First-principles data

ordered TiGe0.125Si0.875 (P-1, triclinic); r2SCAN, quasi-harmonic to first order; αV/3 at 300 K (r2SCAN): 8.2 ×10⁻⁶ K⁻¹; r²SCAN mean coefficient of linear thermal expansion (CLTE) between 300 and 1000 K: 9.33 ×10⁻⁶ K⁻¹; r2SCAN-calculated mean Grüneisen constant at 300 K: 1.53; r2SCAN thermal pressure coefficient at 300 K: 3.65 MPa/K
F6MgNi (R-3, rhombohedral); r2SCAN; calculated density: 3.73 g/cc; signed distance to the hull of all other phases (positive above): -83 meV atom⁻¹; cohesive energy: 3.96 eV atom⁻¹
AlAsGa2Te3 (Cm, monoclinic); HSE06; volume: 28.9 Å³ per atom
Co7Fe3 (P4/mmm, tetragonal); r2SCAN+rVV10, from the optical spectrum; ħω_p (Drude): 7.10 eV
Mn5O8 (C2/m, monoclinic); r2SCAN; maximum on-site magnetic moment: 3.97 Bohr magnetons; magnetisation μ0M: 0.00 T; energetic preference for ferromagnetism over the lowest-lying alternative ordering: -42 meV per magnetic atom; vs measured: ordered moment 2.4 μB (for Mn, 9 K, neutron powder diffraction)
TiVC2 (R-3m); r2SCAN; r2SCAN square-wire resistivity ρ (w = 8 nm, T = 300 K, any SOC correction included): 38.9 uOhm cm; Drude relaxation time at 300 K (r2SCAN, with any spin-orbit correction): 7.5 fs; r2SCAN Ziman electron-phonon resistivity at 77 K, SOC-corrected where applicable: 1.88 uOhm cm; ωp (r2SCAN + SOC correction, if any): 4.84 eV; r2SCAN phonon-limited temperature coefficient of resistivity α at 300 K with any correction for spin-orbit coupling: 0.464 % per K; electrical resistivity anisotropy ratio (max/min): 1.17
Ag2CdSiTe4 (I-4, tetragonal); r2SCAN; calculated density: 5.69 g/cc; signed distance to the hull of all other phases (positive above): -2 meV atom⁻¹; cohesive energy: 2.80 eV atom⁻¹
baddeleyite-type hafnium dioxide; r2SCAN; BTE-calculated LTC along the a axis at 300 K using r2SCAN: 12.27 W/mK; r2SCAN lattice thermal conductivity κL in the b direction at 300 K from the phonon Boltzmann equation: 13.83 W/mK; lattice thermal conductivity along [001] at 300 K obtained by solving the BTE with r2SCAN force constants: 10.59 W/mK; phonon mean free path at 50% cumulative lattice thermal conductivity at 300 K (BTE, r2SCAN): 38.3 nm; average LTC at 300 K excluding isotope scattering, from r2SCAN Boltzmann transport calculations: 12.38 W/mK; four-phonon contribution to the total scattering rate of heat-carrying phonons at 300 K (BTE, r2SCAN): 3.5 %; vs measured: thermal conductivity 1.67 W/(m K) (monoclinic, 311 K), thermal conductivity 1.14 W/(m K) (monoclinic)
ordered Zr0.75Ti0.25O2 (P-43m, cubic); DD-r2SCANH with spin-orbit coupling; calculated energy gap: 5.68 eV
Bi3O12SbW2 (P1, triclinic), temperature: 900, doping: 19; a constant relaxation time in r2SCAN; Seebeck coefficient at 900 K and an electron concentration of 10¹⁹ cm⁻³ in the constant relaxation time approximation: -512 uV/K; CRTA Seebeck coefficient α at nh = 10¹⁹ cm⁻³ and T = 900 K: 544 uV/K
ScSbSe3 (P21/m); HSE06; calculated direct band gap: 1.49 eV
Bi2Se7Sn4 (C2/m, monoclinic); r2SCAN+rVV10, quasi-harmonic to first order; r2SCAN thermal pressure coefficient at 300 K: 2.27 MPa/K; r2SCAN-calculated mean Grüneisen constant at 300 K: 1.58; αV/3 at 300 K (r2SCAN): 20.1 ×10⁻⁶ K⁻¹